Compound & Symmetry & System & Functional & Remark & Atomic volume [A^3/atom] & observed \\
\hline
rhombohedral ScInN$_{2}$ (scandium indium nitride) & No. 166 & (10$\bar{1}$0) in-plane biaxial strain of -1% & MACE-MPA-0 (machine-learned potential) & - & 12.0 & - \\
BaMgSeTe & R3m & - & PBE & - & 31.6 & - \\
rhombohedral GeN$_{4}$Si$_{2}$ & No. 160 & +3% axial strain in the [0001] direction & PBE & - & 9.2 & - \\
orthorhombic Ti-W-Al compound TiWAl$_{2}$ & No. 47 & - & r²SCAN & - & 15.5 & - \\
MnFeNi & Cm & +0.75% uniaxial strain along [010] & MEAM (force field) & - & 11.8 & - \\
orthorhombic O$_{3}$S$_{3}$Sr$_{2}$Zr$_{2}$ & No. 47 & - & SevenNet-0 (machine-learned potential) & - & 19.9 & - \\
rhombohedral C$_{2}$N$_{3}$Ti$_{5}$ & No. 166 & (0001) in-plane biaxial strain of -1% & MS2 & - & 9.6 & - \\
rock-salt tin carbide & - & - & PBE & - & 14.4 & - \\
cubic ZrPtGe (zirconium platinum germanide) & No. 216 & 6 GPa & PBEsol & - & 18.6 & ZrPtGe (Pnma) at ambient pressure: volume = 16.91 Å³/atom (295 K, diffraction) \\
ReSb4 & P-1 & -1% biaxial strain in the (100) plane & PET-OMat-S (machine-learned potential) & - & 26.7 & - \\
trigonal MoS$_{2}$Se$_{2}$W & No. 156 & 2 GPa & GFN1-xTB (tight binding) & - & 17.5 & - \\
Fe3PtNi8 & Pmmm & +3% biaxial strain in the (100) plane & PET-OMat-S (machine-learned potential) & - & 11.8 & - \\
Mg2TiSiO6 & R3 & -1.2% uniaxial strain along [0001] & rigid-ion Morse (force field) & - & 9.8 & - \\
cubic potassium aluminate & - & - & PET-MAD-S 1.6 (machine-learned potential) & - & 15.9 & KAlO2 (Pbca): volume = 14.35 Å³/atom (300 K, diffraction) \\
LiC & P63/mmc & - & PBEsol & doubtful & 11.0 & LiC (Immm): volume = 11.99 Å³/atom (diffraction) \\
Cs2PdF6 & Fm-3m & - & LDA & - & 18.0 & volume = 20.25 Å³/atom (diffraction) \\
MnTiPSb & P3m1 & at 2 GPa & PBEsol & - & 16.3 & - \\
rhombohedral Pt-Cu-Co compound PtCu$_{2}$Co$_{2}$ & No. 160 & - & PBE & - & 12.6 & - \\
hexagonal HgZnS$_{2}$ (mercury zinc sulfide) & No. 186 & - & vdW-DF2 & - & 26.0 & - \\
NaCoF4 & Cmmm & -1.5% biaxial strain in the (001) plane & MACE-MPA-0 (machine-learned potential) & - & 13.8 & - \\
hexagonal TaHfC$_{2}$ (tantalum hafnium carbide) & No. 187 & - & RPBE & - & 12.0 & - \\
orthorhombic HfZr$_{2}$VN$_{4}$ (hafnium zirconium vanadium nitride) & No. 25 & -1.2% axial strain in the [010] direction & PBE & - & 11.3 & - \\
tetragonal Mg-Au-Zn compound MgAu$_{6}$Zn & No. 123 & - & LDA & - & 16.3 & - \\
ZrTi2N3 & P-3m1 & at 7.5 GPa & r²SCAN & - & 10.1 & - \\
Al8C4S3O & R3m & +1% biaxial strain in the (0001) plane & PET-OMat-S (machine-learned potential) & - & 15.4 & - \\
monoclinic Al$_{2}$ScInN$_{4}$ (aluminum scandium indium nitride) & No. 10 & - & r²SCAN & - & 10.1 & - \\
fluorite titanium dioxide & - & - & LAK & - & 9.4 & TiO2 (P42/mnm): volume = 10.41 Å³/atom (diffraction) \\
trigonal AsIn$_{2}$Sb & No. 156 & - & PET-MAD-S 1.6 (machine-learned potential) & - & 31.6 & - \\
tetragonal C$_{2}$MnNi$_{4}$P & No. 140 & - & PBE & - & 9.6 & - \\
tetragonal B$_{2}$Be$_{3}$O$_{6}$ & No. 136 & -2% axial strain in the [100] direction & PET-OMat-S+D3(BJ) (machine-learned potential) & - & 6.9 & - \\
indium arsenide & - & (111) in-plane biaxial strain of +1.2% & PBEsol+D3(BJ) & - & 28.4 & unstrained InAs (F-43m): volume = 27.79 Å³/atom (diffraction) \\
trigonal Al$_{6}$NP$_{5}$ & No. 157 & (0001) in-plane biaxial strain of +2.4% & GFN1-xTB (tight binding) & - & 20.5 & - \\